Simulation summary

Crystal, Space group, measured, Functional, Result
wurtzite cadmium(II) sulfide, -, volume = 25.12 Å³/atom (diffraction), PBEsol, V/N 24.7 A^3/atom
Hf2ZrSiO8, Cmmm, -, r2SCAN, "density ρ 7.428 g/cm3; ⟨dNN⟩ 1.920 Å; unit cell dimension a 6.574 Å; lattice parameter b 6.612 Å; unit cell dimension c 6.215 Å; ⟨dNN⟩ (Si site, 6-fold coordination) 1.830 Å"